DFT (PBEsol) gives Zn4S2SeTe (No. 38) (remark: without LO-TO splitting) a highest zone-center phonon frequency of 292 cm⁻¹. r2SCAN meta-GGA gives Ti4WRu3 (No. 123) (lattice fixed to that of Ti4WCo3) (remark: doubtful) a density of states within about 0.2 eV of the Fermi level of 0.501 states/eV per atom. HISS gives Ti2SiGeO8 (No. 119) an elastic constant C33 of 430.0 GPa, an elastic constant C44 of 82.11 GPa, a Poisson's ratio (Hill average) of 0.347, a longitudinal speed of sound in a polycrystal of 9.200 km/s, a transverse speed of sound in a polycrystal of 4.448 km/s and an elastic Debye temperature of 694.7 K. DFT (PBEsol) predicts that NiCu (No. 187) (lattice fixed to that of PdCu) has a net magnetic moment of 0.1 μB per atom. DFT (PBEsol) gives SrCoF6 (No. 166) (uniaxial [1-100] strain of +0.75%) (remark: doubtful; without LO-TO splitting) a highest zone-center phonon frequency of 614 cm⁻¹. SevenNet-l3i5 (machine-learned potential) gives Hf2TaZr3N6 (No. 155) a volume of 12 Å³ per atom. r²SCAN+rVV10 predicts that NiWTe (P3m1) has an elastic Debye temperature of 246.0 K. MS-B86bl predicts that TaPd2P2 (No. 164) has a density of states within about 0.2 eV of the Fermi level of 0.443 states/eV per atom. HSE06 hybrid DFT gives CaY2Cu2Au (No. 107) a calculated band gap of 0.0 eV. PET-MAD-S 1.6 (machine-learned potential) predicts that Ra2LaSbO6 (No. 148) (uniaxial [11-20] strain of +1.5%) has a volume of 17 Å³ per atom. When Pb0.5Sr0.5TiO3 (alloy) is measured, the refractive index is 2.27 (film, at 532 nm). HSE06+BSE gives SrPbTi2O6 (Pmm2) (on the lattice of CaPbTi2O6) a binding energy of the lowest direct exciton of 0.497 eV, an energy of the lowest bright exciton of 4.051 eV and a refractive index at 589 nm with excitons of 2.308. SevenNet-l3i5 (machine-learned potential) predicts that KCuO (I4/mmm) (+1.5% biaxial strain in the (001) plane) has an energy relative to the unstrained cell of 2.023 meV/atom and a mean in-plane stress, positive in tension of 1.030 GPa. PBEsol+DMFT gives Nb2VAu (Ama2) a largest lasting moment of a d shell in the paramagnet of 0.892 μB, a largest instantaneous moment of a d shell of 2.085 μB and a mass enhancement of the quasiparticles of 1.532. r2SCAN meta-GGA predicts that Pt8Pd (No. 139) has a lowest optical phonon at the zone centre (negative if imaginary) of 99.30 cm⁻¹. HSE06 hybrid DFT gives β-MoSi2 (P6222) a calculated band gap of 0.5 eV. DFT (PBEsol) predicts that WSnO4 (No. 52) (+1.5% equibiaxial strain in (100)) has a lowest optical phonon at the zone centre (negative if imaginary) of 21.20 cm⁻¹. In experiments on unstrained CuSbS2 (Pnma), the smallest direct gap is 1.45 eV (powder, diffuse reflectance). DD-r²SCANH gives chalcostibite CuSbS2 (+3% uniaxial deformation along [100], cell otherwise fixed) a calculated smallest direct gap of 1.430 eV. MACE-MPA-0 (machine-learned potential) gives BaRuSb (P4/nmm) a shear modulus (Hill average) of 24.31 GPa, a Young's modulus (Hill average) of 58.71 GPa, an elastic constant C11 of 82.17 GPa, an elastic constant C12 of 22.83 GPa, an elastic constant C13 of 19.73 GPa and an elastic constant C33 of 36.38 GPa. DFT (PBEsol) gives RuRh2Zn (No. 119) a volume of 13 Å³ per atom. PET-MAD-S 1.6 (machine-learned potential) gives Ga2Te5 (No. 87) (-2.4% equibiaxial strain in (001)) an energy relative to the unstrained cell of 4.660 meV/atom and a mean in-plane stress, positive in tension of -1.053 GPa. r2SCAN meta-GGA predicts that TiZrInGa (No. 99) has a density of states within about 0.2 eV of the Fermi level of 0.660 states/eV per atom, a mean Fermi velocity of 3.785 10⁵ m/s, a Drude plasma energy (mean over directions) of 4.158 eV, a Drude plasma energy (in the basal plane) of 4.747 eV, a Drude plasma energy (along c) of 2.605 eV and a resistivity times mean free path, ρλ (mean over directions) of 13.63 10⁻¹⁶ Ω m². MACE-MPA-0 (machine-learned potential) predicts that ordered Sr0.25Ca0.75S (No. 65) has a volume of 25 Å³ per atom. DFT (PBEsol) gives Cs2K3NaH4Cl2 (C2) a mean electron effective mass of 0.57 electron masses. DFT (PBEsol) predicts that MgSnBr6 (No. 148) has a volume of 28 Å³ per atom.